Calculated properties

- ordered LiIn0.5Al0.5Se1.5S0.5 (Cm): HSE calculated band gap 2.6 eV
- ordered Au2Sn0.5Si0.5Bi2 (Pm), under biaxial strain of -0.75% in the (001) plane: OFR2 density of states within about 0.2 eV of the Fermi level 0.466 states/eV per atom
- Ba3Hf2TiO9 (barium hafnium titanium oxide) (P-3m1): HSE energy of formation -3.4 eV per atom
- ordered In0.25Al0.75P (Amm2), external pressure of 1.5 GPa: r²SCAN longest distance from In to its first shell of neighbours 2.504 Å, change in volume -1.693 %
- YZrNi4Ga2 (P-6m2): GGA-PBEsol elastic constant C33 180.9 GPa, elastic constant C44 48.80 GPa, Poisson's ratio (Hill average) 0.323, longitudinal speed of sound in a polycrystal 5.160 km/s, transverse speed of sound in a polycrystal 2.641 km/s, elastic Debye temperature 357.5 K
- NaAlSe2 (sodium aluminum selenide) (R3m): PET-OMat-S (machine-learned potential) bulk modulus 46 GPa
- ordered YP0.75Sb0.25 (Cmmm): r²SCAN (remark: without LO-TO splitting) top optical phonon 296 cm⁻¹
- InSbO4 (indium antimonate) (F-43m): HSE calculated smallest direct gap 3.688 eV
- TlSe-type In0.5Ga0.5Te (I4/mcm), under biaxial strain of +2% in the (110) plane: GGA-PBEsol volume 29 Å³ per atom
- ordered Sn0.25Si0.125Ge0.625 (Cm): PET-MAD-S 1.6 (machine-learned potential) (remark: without LO-TO splitting) top optical phonon 371 cm⁻¹
- CaHfSb (calcium hafnium antimonide) (P4/nmm): PET-OMat-S (machine-learned potential) volume 26 Å³ per atom
- β-elemental tin, under biaxial strain of -1% in the (110) plane: r2SCAN+rVV10 volume 27 Å³ per atom [experimental value: unstrained Sn (I41/amd): volume = 27.06 Å³/atom (298 K, diffraction)]
- HfTi2SiC4 (P3m1): GGA-PBEsol (remark: doubtful) mean electronic relative permittivity 17.99, long-wavelength refractive index (mean over directions) 4.242
- MgMoTeO6 (magnesium tellurite molybdate) (P312): LDA+U elastic constant C13 64.32 GPa, elastic constant C33 151.7 GPa, elastic constant C44 59.64 GPa, Poisson's ratio (Hill average) 0.297, longitudinal speed of sound in a polycrystal 6.241 km/s, transverse speed of sound in a polycrystal 3.354 km/s
- IrRh3 (P-6m2): r²SCAN volume 14 Å³ per atom
- KN3 (potassium azide) (R-3m): LDA mean electron mass 1.03 electron masses
- HfNbGaC (hafnium niobium gallium carbide) (P-3m1): r²SCAN density of states within about 0.2 eV of the Fermi level 0.287 states/eV per atom
- intermetallic SrMg2Zn2 (I4/mmm): PET-MAD-S 1.6 (machine-learned potential) shear modulus (Hill average) 16.24 GPa, Young's modulus (Hill average) 42.48 GPa, elastic constant C11 44.13 GPa, elastic constant C12 32.67 GPa, elastic constant C13 31.44 GPa, elastic constant C33 52.95 GPa
- intermetallic Sc3Pd2Ni (P4/mmm), -1% uniaxial deformation along [110]: LDA volume 16 Å³ per atom
- Ba2As (I4/mmm), -1.5% biaxial strain in the (100) plane: r²SCAN density of states within about 0.2 eV of the Fermi level 0.547 states/eV per atom, energy relative to the unstrained cell 3.866 meV/atom, mean in-plane stress, positive in tension -1.131 GPa
- La4SnS3 (I4/mmm): r²SCAN energy of formation -2.0 eV per atom
- BAlAs2 (Pmm2), under biaxial strain of +1.5% in the (001) plane: r²SCAN lowest optical phonon at the zone centre (negative if imaginary) 82.33 cm⁻¹
- intermetallic Co2Cu5Ni (P2/m): EAM (force field) volume 12 Å³ per atom
- CaAlSbO (P63mc): r²SCAN volume 22 Å³ per atom
- Cu2SnBr6 (copper tin bromide) (R-3): PET-MAD-S 1.6+D3(BJ) (machine-learned potential) energy of formation -0.7 eV per atom
- FeGa2Si (iron gallium silicide) (P6_3/mmc), -3.6% (0001) biaxial strain, out-of-plane dimension fixed: PET-OMat-S (machine-learned potential) lowest optical phonon at the zone centre (negative if imaginary) 110.0 cm⁻¹
- zincblende mercury(II) telluride, +1% uniaxial deformation along [111]: r²SCAN energy relative to the unstrained cell 0.537 meV/atom, uniaxial stress, positive in tension 0.508 GPa
- ordered Hf0.5Ti0.5GeC2 (P3m1): GGA-PBEsol (remark: doubtful) mean electronic relative permittivity 13.00, long-wavelength refractive index (mean over directions) 3.606
- ScGaF6 (scandium gallium fluoride) (Fm-3m), in the ScAlF6 lattice: DD-r2SCANH calculated band gap 13.5 eV
- ordered Mg0.5Zn0.5Hf0.25Zr1.75 (I4mm): vdW-DF2 density of states within about 0.4 eV of the Fermi level 1.016 states/eV per atom, energy of mixing from MgZr4Zn and MgHf4Zn in the P4/mmm structure -1.053 meV/atom
- Ta2N (tantalum heminitride) (P6_3/mmc), in the Re2N lattice: HSEsol density of states within about 0.2 eV of the Fermi level 0.336 states/eV per atom
- ordered BaSe0.75Te0.25 (I4/mmm): GGA-PBEsol elastic Debye temperature 202.2 K